DFT results

LiCu₂Si in Fm3̄m, at the lattice parameters of LiCu₂Ge | PBEsol | electronic density of states near the Fermi level (within about 0.2 eV) 0.235 states/eV per atom | mean carrier speed at the Fermi energy 10.43 10⁵ m/s
ScYGaN₃ in P3m1, at the lattice parameters of ScInGaN₃ | PBE | orientationally averaged effective hole mass (harmonic average) 0.619 m0
zinc-blende CuCl in F-43m | PBEsol | VRH shear modulus G 10.17 GPa | E_VRH 28.95 GPa | C11 69.87 GPa | C12 58.51 GPa | C44 15.03 GPa | max. Γ phonon freq. (computed cell) 255.0 cm-1; vs experiment: shear modulus 8.9 GPa, Young's modulus 24.8 GPa, C11 45.4 GPa (single crystal, 300 K), C12 36.3 GPa (cubic, single crystal, 298 K), C44 13.6 GPa (single crystal, 300 K)
CdCl2-type CdBr₂ in R3̄m | PBE+D3(BJ) | wavenumber of the lowest-lying optical phonon at the Brillouin zone centre (negative if imaginary) 75.82 cm-1 | isotropic average of the lattice thermal conductivity tensor at room temperature 1.598 W/mK | basal-plane (⊥ c) lattice thermal conductivity at room temperature 2.075 W/mK | mean κ_lat of the monoisotopic crystal at room temperature 1.603 W/mK
anatase (TiO₂), (001) in-plane biaxial strain of -1% | PBEsol (remark: without LO-TO splitting) | ω_max(Γ) 645 cm-1; vs experiment: unstrained TiO2 (anatase, I41/amd): highest zone-centre phonon 639 cm⁻¹ (powder, Raman)
Nb₄Si₂CN in P3̄m1 | r²SCAN | bulk modulus K 218 GPa
VN in P-62m, on the lattice of TaN | PBEsol | 300 K lattice-scattering resistivity in the basal plane 41.89 micro-ohm cm | ρph(300 K) along c 68.46 micro-ohm cm | dimensionless electron–phonon coupling λel-ph 0.307 | average distance an electron travels between collisions at room temperature 4.980 nm; vs experiment: unstrained VN (Fm-3m): resistivity 85.9 μΩ cm, resistivity 85 μΩ cm (295 K, handbook value), electron–phonon coupling constant 0.54 (by McMillan's formula, Coulomb parameter 0.11)
Mo₂ZrTiN₄ in P4mm | r2SCAN+SOC | electronic density of states near the Fermi level (within about 0.2 eV) 0.607 states/eV per atom